Calculated properties

r2SCAN meta-GGA predicts that Ni3Nb2Si Laves phase has a magnetization M of 0.51 Bohr magnetons per atom. r2SCAN meta-GGA predicts that Na2HoMoO8P [Ibca] (remark: 4f moments left out) has a magnetization M of 0.00 Bohr magnetons per atom. r2SCAN+rVV10 gives β-MoB2 [R-3m] a magnetization M of 0.00 Bohr magnetons per atom. r2SCAN+rVV10 predicts that MgGeBr4 [P2/m] has a magnetization M of 0.00 Bohr magnetons per atom. r2SCANh gives Ga8Ag16B8OS31 [P1] a magnetization M of 0.00 Bohr magnetons per atom. r2SCAN+U predicts that LiGe2VO6 [C2/c] has a magnetization M of 0.00 Bohr magnetons per atom. r2SCAN meta-GGA predicts that Al35SbAs36 [P-3m1] has a magnetization M of 0.00 Bohr magnetons per atom. r2SCAN+rVV10 gives SrLa2O4 [Fd-3m] a magnetization M of 0.00 Bohr magnetons per atom. r2SCAN+rVV10 gives Tl3TaSe2S2 [Fmm2] a magnetization M of 0.00 Bohr magnetons per atom. r2SCAN+U gives Al15Cu8SiO32 [C2/m] (remark: the magnetic order is undecided) a magnetization M of 0.12 Bohr magnetons per atom. r2SCAN meta-GGA predicts that Ir7Fe [Fm-3m] has a magnetization M of 0.00 Bohr magnetons per atom. r2SCAN meta-GGA gives ordered Ba0.75Sr0.25SnO3 [Pmmm] a magnetization M of 0.00 Bohr magnetons per atom. r2SCAN+U+rVV10 predicts that BiMg3Cr8F48 [P1] (remark: the magnetic order is undecided) has a magnetization M of 0.15 Bohr magnetons per atom. r2SCAN meta-GGA predicts that Pb2TeS [R-3m] has a magnetization M of 0.00 Bohr magnetons per atom. r2SCAN meta-GGA gives TcTi2Si6 [C222] a magnetization M of 0.00 Bohr magnetons per atom. r2SCAN+rVV10 predicts that La3SiBr3 [I4_132] has a magnetization M of 0.00 Bohr magnetons per atom. HSE06 hybrid DFT predicts that Nd2BaS4 [Pnma] (remark: 4f moments left out) has a magnetization M of 0.00 Bohr magnetons per atom. r2SCAN+rVV10 predicts that Mg3Hg12FeSe16 [I-43m] (remark: the magnetic order is undecided) has a magnetization M of 0.00 Bohr magnetons per atom. r2SCAN meta-GGA predicts that gupeiite (Fe3Si) has a magnetization M of 1.64 Bohr magnetons per atom. In experiments on Fe3Si (Fm-3m), the saturation moment per atom is 1.2 μB (saturation magnetization). HSE06 hybrid DFT gives V2BaO6 [C222] a magnetization M of 0.00 Bohr magnetons per atom. r2SCAN meta-GGA predicts that Al2ErGe2 [P-3m1] (remark: 4f moments left out) has a magnetization M of 0.00 Bohr magnetons per atom. r2SCAN+U+rVV10 predicts that Fe5Na3O9 [C2/c] has a magnetization M of 0.00 Bohr magnetons per atom. r2SCAN+U gives V12CdSr3O32 [C2/m] (remark: the magnetic order is undecided) a magnetization M of 0.08 Bohr magnetons per atom. r2SCAN meta-GGA gives CsCl-type RhHo (remark: 4f moments left out) a magnetization M of 0.00 Bohr magnetons per atom. r2SCAN meta-GGA predicts that Hf20Ag3Sn12Ge [P-31m] has a magnetization M of 0.00 Bohr magnetons per atom. r2SCAN meta-GGA predicts that K2Na2NbW3O12 [Pmm2] has a magnetization M of 0.00 Bohr magnetons per atom. r2SCAN meta-GGA predicts that Zr4LaN5 [I4/m] has a magnetization M of 0.00 Bohr magnetons per atom. r2SCAN+rVV10 predicts that InF3 [R-3c] has a magnetization M of 0.00 Bohr magnetons per atom. r2SCAN meta-GGA predicts that TaNaSiO5 [C2/c] has a magnetization M of 0.00 Bohr magnetons per atom. r2SCAN meta-GGA gives Pt3Co7 [C2/m] a magnetization M of 1.50 Bohr magnetons per atom. r2SCAN+rVV10 predicts that tetragonal TlSe [I4/mcm] has a magnetization M of 0.00 Bohr magnetons per atom. r2SCAN meta-GGA predicts that CdHf4C3 [P6_3/mmc] has a magnetization M of 0.00 Bohr magnetons per atom.